Calculated properties

Calculations on monoclinic CrF2 [No. 12] with DFT-PBE yield a largest atomic moment of 2.59 μB, a magnetisation of 0.00 T and a lead of parallel spins over the best other order of -397 meV per magnetic atom. Experiment gives CrF2 (P21/c) an ordered moment of 3.6 μB (for Cr, give or take 0.2, at 1.9 K, by neutron diffraction, on a powder).
Calculations on LiSrCrN3 [P21] with DFT-r2SCAN yield a formation energy of -0.8 eV per atom.
Calculations on hexagonal MgCaS2 [No. 186] with r2SCANh yield a net magnetic moment of 0.0 μB per atom.
With r2SCAN+U, we obtain for monoclinic Zr2CoCa2O7 [No. 15] a formation energy of -3.2 eV per atom.